At the OFR2 level, YLuO4 [Cm] shows a calculated electronic band gap of 3.7 eV. At the rev-vdW-DF2 level, PdPtAuCu2 [Cm] (at 5 GPa) shows a calculated electronic band gap of 0.0 eV. At the HSE level, SnZn6Nb [P4/mmm] (on the lattice of NbPd6Sn) shows a calculated electronic band gap of 0.0 eV. According to AK13, BiCaKI6 [P312] has a calculated electronic band gap of 3.6 eV. According to DSH, Sc2SbAsO6 [R3m] (-0.8% biaxial strain in the (10-10) plane) has a calculated electronic band gap of 6.2 eV. According to GLLB-SC, cubic AlP (+3% biaxial strain in the (111) plane) has a calculated electronic band gap of 2.6 eV. Experiment gives unstrained AlP (F-43m) a band gap of 2.45 eV (300 K, indirect absorption edge). At the HSE06@PBE level, Zn2MgSe3 [P3m1] shows a calculated electronic band gap of 2.6 eV. At the HISS level, CdLiNaO2 [C2/m] shows a calculated electronic band gap of 3.2 eV. According to TASK, ordered CuIn0.5Ga0.5S2 [I-4] has a calculated electronic band gap of 2.4 eV. At the vdW-DF-C09 level, AuRbSe [Cmcm] (remark: doubtful: it relaxed to a cell whose proportions differ from the given one's by over 8%) shows a calculated electronic band gap of 1.7 eV. At the PBEsol+DMFT level, V8NiPd [Cmmm] shows a calculated electronic band gap of 0.0 eV. At the PBEsol+DMFT level, Ti2Hf [P-62m] shows a calculated electronic band gap of 0.0 eV.